Simulation summary

Within SevenNet-l3i5 (machine-learned potential), In_Hg in cubic ordered Hg0.25Zn0.75S (space group P-43m, cubic) (1 in 4) is found to have a substitution energy of -0.81 eV. tetragonal Rb2ZrCl4Br2 (space group I4/m, tetragonal) was studied in GAM, where its mean high-frequency relative permittivity equals 2.903, its direction-averaged n(0) equals 1.704 and its linear birefringence (e-ray index minus o-ray index) equals 0.060. Within DFT-LDA, the (100) surface of tetragonal BaSr3Sb2O (space group I4mm, tetragonal) (12.4 Å film) is found to have an electron work function of 3.04 eV. Within DFT-LDA, PbRuTeO6 (space group P312) is found to have a maximum local spin moment of 1.355 Bohr magnetons. Va_Pd× (site 6 of 7) in orthorhombic Pt3Pd13 (space group Amm2, orthorhombic) (32-atom cell) was studied in r2SCAN meta-GGA, where its average outward displacement of the defect's nearest neighbors equals -0.061 Å and its maximum atomic displacement in the host lattice equals 0.081 Å. rhombohedral GeCr2VSe6 (space group R3, rhombohedral) was studied in HSE06 hybrid DFT, where its theoretical VBM–CBM gap equals 0.00 eV. Within r2SCAN+SOC, Hf substituting for Ti (6-fold site) in Ti4C3Bi (space group P63/mmc) (3.12% Hf) is found to have a density of states within about 0.4 eV of the Fermi energy of 0.471 states/eV per atom. Within r2SCAN meta-GGA, rhombohedral CoTiO3 (space group R-3, rhombohedral) is found to have a volume of 10.2 Å³ per atom. In experiments on it, the volume is 10.27 Å³/atom (diffraction). A two-dimensional structure of trigonal HfTi2Te6 (space group P-31m, trigonal) (1 layer) was studied in r2SCAN+SOC (remark: doubtful), where its electron work function equals 4.86 eV. Within vdW-DF-cx, Cd_Pd (10-fold site) in orthorhombic Pd3S (space group Cmcm, orthorhombic) (1 in 24) is found to have a density of states within about 0.4 eV of the Fermi energy of 0.544 states/eV per atom. Within r2SCAN meta-GGA, the (100) surface of B19 TiPd (11.3 Å film) is found to have a density of states within about 0.2 eV of the Fermi energy of 1.251 states/eV per atom. Within DFT (PBEsol), K_Cs (9-fold site) in Cs3HSe2O8 phase III (1 in 6) is found to have a theoretical width of the largest electronic gap close to EF of 3.857 eV and a theoretical E_LUMO − E_HOMO of 3.857 eV. monoclinic Rb2CaZn2SeS3 (space group Cm, monoclinic) was studied in DFT (PBEsol) (remark: doubtful), where its hole eff. mass (directional harmonic avg.) equals 0.659 m0. Within DFT-LDA, Pt_Cu (next to 10 Cu and 2 Ti) in tetragonal TiCu8 (space group I4/mmm, tetragonal) (1 in 24) is found to have a density of states within about 0.4 eV of the Fermi energy of 0.613 states/eV per atom. monoclinic Ru4Ni3 (space group C2/m, monoclinic) was studied in PET-OMat-S (machine-learned potential), where its G_VRH equals 119.7 GPa, its aggregate Young's modulus Y (VRH) equals 309.1 GPa, its VRH Poisson's ratio equals 0.291, its longitudinal acoustic velocity (polycrystalline average) equals 6.087 km/s, its vt (polycrystal) equals 3.304 km/s and its θD^el equals 472.2 K. Within r2SCAN meta-GGA, the (111) surface of Ni2Si (space group Fm-3m) (15.2 Å film) is found to have an electron work function of 4.50 eV. As measured, Ni2Si (Pnma) has a work function of 4.9 eV. The (11-20) surface of Ge3Si2C (space group P3m1) (3.7 Å film) was studied in HSE06 hybrid DFT, where its VBM depth below vacuum equals 5.09 eV. Within r2SCAN+D3(BJ), the (0001) surface of rhombohedral HfPd3 (space group R-3m, rhombohedral) (4.6 Å film) is found to have an electron work function of 4.80 eV. The (11-20) surface of Bi2Sb2Te3 (space group R-3m) (6.6 Å film) was studied in HISS, where its theoretical VBM–CBM gap equals 0.00 eV. Within optPBE-vdW, the (11-20) surface of rhombohedral ordered Cd0.75Zn0.25S0.25Te0.75 (space group R3m, rhombohedral) (6.6 Å film) is found to have a CBM depth below vacuum of 4.11 eV. Si substituting for As in Ga6P4AsSb (space group Pm) (1 in 4) was studied in r2SCAN meta-GGA, where its cell parameter a equals 6.835 Å, its lattice constant b equals 3.944 Å, its cell length c equals 9.753 Å, its average distance from the dopant site to its 4 nearest neighbors equals 2.365 Å and its volume change per atom equals -0.311 %. Within PET-OMAD-S (machine-learned potential), trigonal SrLaAg2Ge2 (space group P-3m1, trigonal) (remark: doubtful: it relaxed to a cell whose proportions differ from the given one's by over 8%) is found to have a volume of 23.7 Å³ per atom. Within r2SCAN meta-GGA, Se_As× in a sheet of MnAsSe4 (36-atom cell, from the pure elements) is found to have an E_f of 0.75 eV. Se_As (site 7 of 8) in trigonal ordered Ga0.875Al0.125As (space group P3m1, trigonal) (4.17% Se) was studied in HSE06 hybrid DFT, where its theoretical width of the largest electronic gap close to EF equals 1.041 eV and its theoretical E_LUMO − E_HOMO equals 0.000 eV.